Calculated properties

crystal, space group, system, theory, remark, result, observed
LaBiFe2O6, R3, -, HSE, -, calculated VBM–CBM gap 3.25 eV, "LaBiFe2O6 (orthorhombic perovskite, Pnma): band gap = 2.17 eV (ceramic, UV-Vis-NIR diffuse reflectance)"
AgO, P42/mmc, -, GGA-PBE, doubtful: it includes the strain energy of another functional's geometry, E_form -0.07 eV/atom, Ag2O2 (P21/c): formation enthalpy = -5.8 kcal/mol (298 K)
InLiO, P4/mmm, -0.8% biaxial strain in the (110) plane, DFT-LDA, -, electronic density of states near the Fermi level (within about 0.2 eV) 0.148 states/eV per atom; energy relative to the unstrained structure 1.209 meV atom⁻¹; avg. in-plane stress (+ = tension) -1.594 GPa, -
Li7Mn4CoO12, C2, -, DFT-LDA, not the ground state, maximum local spin moment 3.234 μ_B, -
PbSnP2, R3m, -, PBE+D3, -, calculated minimum direct band gap 0.703 eV, -
GaAlNAs, P3m1, +2% biaxial (0001) strain at constant perpendicular cell length, SevenNet-l3i5 (machine-learned potential), -, energy relative to the unstrained structure 6.886 meV atom⁻¹; avg. in-plane stress (+ = tension) 3.143 GPa, -
GaSe, -, "atomically thin sheet, under an in-plane biaxial strain of +1.2%", AM05, -, calculated minimum direct band gap 1.847 eV, -
ScIn3N4, Pm-3m, -4.5% isotropic strain within the (001) plane, GGA-PBEsol, -, average volume per atom 11.7 Å3/atom, -